DFT results

zirconium trichloride (space group P63/mcm) by r²SCAN+D3(BJ) => a-axis length 6.343 angstrom, lattice constant c 6.009 angstrom; vs expt.: a = 6.384, c = 6.134 Å (powder, Guinier X-ray diffraction)
SnSi3 (space group P3m1) by DFT-PBEsol => a-axis length 4.015 angstrom, lattice constant c 6.671 angstrom, mass per unit volume 3.619 g/cc, mean nearest-neighbour distance 2.418 angstrom, mean Si–neighbor distance (4 nearest neighbors) 2.454 angstrom
Pb3S2Se (space group I4/mmm) by DFT-PBEsol => a-axis length 4.224 angstrom, lattice constant c 17.91 angstrom
GaAl4As5 (space group Cm) by DFT-PBE => a-axis length 7.027 angstrom, b-axis lattice constant 4.057 angstrom, lattice constant c 16.72 angstrom